DFT results

r2SCAN+rVV10 gives In2AgLiS4 (I-42m) a bulk modulus B0 of 53 GPa.
r2SCAN gives Y2LaN3 (P4/nmm) a bulk modulus B0 of 126 GPa.
r2SCAN+rVV10 predicts that MgZn3Ga2Sb2N8 (P1) has a bulk modulus B0 of 162 GPa.
r2SCAN+rVV10 gives MnVP (P-62m) a bulk modulus B0 of 170 GPa.
r2SCAN gives AuW2Ti (P4/nmm) a bulk modulus B0 of 227 GPa.
Experimentally, ReCuO4 (I41cd) has a bulk modulus of 26 GPa (295 K, synchrotron X-ray diffraction in a diamond anvil cell with helium). r2SCAN+U+rVV10 predicts that ReCuO4 (P2/c) has a bulk modulus B0 of 104 GPa.
r2SCAN predicts that YAl(BO3)2 (R-3) has a bulk modulus B0 of 182 GPa.
r2SCAN+rVV10 gives Na4CuSc2In3ZrS12 (C2/m) a bulk modulus B0 of 57 GPa.
r2SCAN+rVV10 gives ZnCa2As2 (Cmc21) a bulk modulus B0 of 54 GPa.
In experiments on Si (diamond, Fd-3m), the bulk modulus is 97.88 GPa. r2SCAN gives Si (C2/m) a bulk modulus B0 of 87 GPa.
r2SCAN+rVV10 predicts that Hf2TeS3 (C2/m) has a bulk modulus B0 of 29 GPa.
r2SCAN predicts that Na7EuBe8SiO32As7 (C2) has a bulk modulus B0 of 67 GPa.
r2SCAN predicts that Ga3Ru2La2 (P-1) has a bulk modulus B0 of 97 GPa.
r2SCAN gives Co15Ti8Si8 (F-43m) a bulk modulus B0 of 212 GPa.
r2SCAN predicts that CuSbTe (I41md) has a bulk modulus B0 of 54 GPa.
r2SCAN+rVV10 predicts that delafossite AlAgO2 (R-3m) has a bulk modulus B0 of 179 GPa.